First-principles data

With rev-vdW-DF2, we obtain for Th2S3 [Pnma] a lattice constant a of 10.856 Å, a lattice constant b of 3.921 Å and a lattice constant c of 10.821 Å. In experiments on Th2S3 (Pnma), a = 10.99, b = 3.96, c = 10.85 Å (diffraction, on the paper's own axes). With r²SCAN, we obtain for Ba3MgNb2O9 [P-3m1] a lattice constant a of 5.785 Å and a lattice constant c of 7.100 Å. In the lab, it shows a = 5.776, c = 7.089 Å (perovskite, ceramic). Calculations on fluorite-type PrH₂ with vdW-DF-cx yield a lattice constant a of 5.511 Å. In the lab, it shows a = 5.515 Å (face-centred cubic). Calculations on tetragonal Sr₃Cu₂Sc₂O₅S₂ [I4/mmm, no. 139] with revTPSS yield a lattice constant a of 4.071 Å and a lattice constant c of 25.768 Å. As measured, Sr3Cu2Sc2O5S2 (I4/mmm) has a = 4.07, c = 26.02 Å (powder X-ray diffraction). Calculations on hexagonal MnPtGa [P6₃/mmc, no. 194] with rev-vdW-DF2 yield a lattice constant a of 4.325 Å and a lattice constant c of 5.476 Å. As measured, it has a = 4.334, c = 5.583 Å (single crystal, 300 K, single-crystal X-ray diffraction). With GGA-PBEsol, we obtain for triclinic NaYbP₂S₆ [P1̄, no. 2] a lattice constant a of 6.862 Å, a lattice constant b of 7.074 Å, a lattice constant c of 8.963 Å, a cell angle α of 87.51 degrees, a cell angle β of 87.75 degrees and a cell angle γ of 89.31 degrees. Calculations on tetragonal WSi₂ with vdW-DF-cx yield a lattice constant a of 3.213 Å and a lattice constant c of 7.837 Å. Measurements on WSi2 (I4/mmm) find a = 3.218, c = 7.9 Å (tetragonal). Calculations on BaMgF4 [Cmc21] with revPBE yield a lattice constant a of 4.187 Å, a lattice constant b of 15.260 Å and a lattice constant c of 5.992 Å. As measured, it has a = 4.124, b = 14.501, c = 5.817 Å (200 K, diffraction, on the paper's own axes). Calculations on Pb4V2O4(Se2O5)(SeO3)4 [Fdd2] with vdW-DF3-opt2 yield a lattice constant a of 12.304 Å, a lattice constant b of 24.753 Å and a lattice constant c of 12.948 Å. Experimentally, Pb4V2O4(Se2O5)(SeO3)4 (Fdd2) has a = 12.215, b = 25.029 Å (single crystal, 296 K, single-crystal X-ray diffraction, on the paper's own axes). Calculations on anatase (TiO₂) with PBE0 yield a lattice constant a of 3.760 Å and a lattice constant c of 9.582 Å. Measurements on it find a = 3.784, c = 9.514 Å (anatase). With vdW-DF3-opt2, we obtain for paraelectric CsH₂PO₄ a lattice constant a of 4.912 Å, a lattice constant b of 6.222 Å, a lattice constant c of 7.820 Å and a cell angle β of 108.53 degrees. In experiments on it, a = 7.912, b = 6.383, c = 4.882 Å (295 K, on the paper's own axes). With MS2, we obtain for rock-salt TiC a lattice constant a of 4.321 Å. Measurements on it find a = 4.326 Å (polycrystal, X-ray diffraction). With HSEsol, we obtain for Cd4As2I3 [Pa-3] a lattice constant a of 12.974 Å. In experiments on it, a = 12.993 Å (diffraction). Calculations on chalcopyrite AgInS2 [I-42d] with BLYP yield a lattice constant a of 6.064 Å and a lattice constant c of 11.730 Å. When AgInS2 (I-42d) is measured, a = 5.828, c = 11.19 Å (chalcopyrite, L.T., 298 K). Calculations on monoclinic SeCl₄ [C2/c, no. 15] with LAK yield a lattice constant a of 16.445 Å, a lattice constant b of 9.901 Å, a lattice constant c of 14.939 Å and a cell angle β of 117.02 degrees. With LAK, we obtain for orthorhombic YNiSi₃ [Cmmm, no. 65] a lattice constant a of 3.940 Å, a lattice constant b of 21.064 Å and a lattice constant c of 3.978 Å. Experimentally, YNiSi3 (Cmmm) has a = 3.93, b = 21.021, c = 3.96 Å (single crystal, single-crystal X-ray diffraction, on the paper's own axes). With revTPSS, we obtain for Be3Mn4Si3O12S [P-43n] a lattice constant a of 8.286 Å. In the lab, it shows a = 8.294 Å (helvine). Calculations on orthorhombic YFeO3 [Pnma] with vdW-DF3-opt2 yield a lattice constant a of 5.625 Å, a lattice constant b of 7.556 Å and a lattice constant c of 5.245 Å. Measurements on it find a = 5.591, b = 7.605, c = 5.283 Å (orthorhombic perovskite, 300 K, Pnma setting, powder XRD, on the paper's own axes). With PBE+D3, we obtain for KCu3S2 [C2/m] a lattice constant a of 14.380 Å, a lattice constant b of 3.831 Å, a lattice constant c of 8.109 Å and a cell angle β of 113.15 degrees. Experiment gives it a = 14.773, b = 3.946, c = 8.182 Å (single crystal, X-ray diffraction, on the paper's own axes). Calculations on Cs₂AgBiCl₆ double perovskite [Fm3̄m, no. 225] with vdW-DF-cx yield a lattice constant a of 10.719 Å. As measured, it has a = 10.751 Å (single crystal, 293 K, single-crystal X-ray diffraction). With BLYP, we obtain for monoclinic NaBa₂Cu₃S₅ [C2/m, no. 12] a lattice constant a of 16.952 Å, a lattice constant b of 5.730 Å, a lattice constant c of 10.631 Å and a cell angle β of 98.47 degrees. Calculations on rhombohedral LuFe₂O₄ [R3̄m, no. 166] with r²SCAN yield a lattice constant a of 3.427 Å and a lattice constant c of 24.921 Å. Experiment gives it a = 3.437 Å ((1,1)-type). With BEEF-vdW, we obtain for ThCr2Si2-type LaPd₂As₂ a lattice constant a of 4.375 Å and a lattice constant c of 10.569 Å. Calculations on CdCl2-type NiCl₂ with AM05 (remark: it relaxed far from the starting structure) yield a lattice constant a of 3.433 Å and a lattice constant c of 27.531 Å. In experiments on it, a = 3.48 Å. With r2SCAN+rVV10, we obtain for half-Heusler LaPdBi a lattice constant a of 6.888 Å. In the lab, it shows a = 6.82 Å. Calculations on triclinic LiSrAl₃N₄ [P1̄, no. 2] with HSE yield a lattice constant a of 5.827 Å, a lattice constant b of 7.462 Å and a lattice constant c of 9.898 Å. Calculations on trigonal CsTa₃O₆(SeO₃)₂ [P3̄m1, no. 164] with PBE+D3 yield a lattice constant a of 5.575 Å and a lattice constant c of 10.646 Å. In the lab, it shows a = 5.515, c = 10.571 Å (293 K, diffraction). With revPBE, we obtain for Sr5Nb4O15 [P-3c1] a lattice constant a of 5.745 Å and a lattice constant c of 23.447 Å. In experiments on it, a = 5.655 Å (powder X-ray diffraction). With rev-vdW-DF2, we obtain for AuCu3-type YbIn₃ a lattice constant a of 4.613 Å. Measurements on it find a = 4.616 Å (ordered Cu3Au type). Calculations on Ba4Ru3O10 [Cmce] with PBE0 yield a lattice constant a of 5.775 Å, a lattice constant b of 13.218 Å and a lattice constant c of 13.055 Å. In experiments on it, a = 5.774 Å (single crystal, 300 K, single-crystal X-ray diffraction, on the paper's own axes). With r2SCAN+D4, we obtain for cubic CuV₂S₄ [Fd3̄m, no. 227] a lattice constant a of 9.821 Å. As measured, CuV2S4 (Fd-3m) has a = 9.824 Å (spinel). Calculations on tetragonal Co₂B [I4/mcm, no. 140] with MS2 yield a lattice constant a of 4.886 Å and a lattice constant c of 4.320 Å. In experiments on it, a = 5.016, c = 4.22 Å (CuAl2 type, X-ray powder diffraction).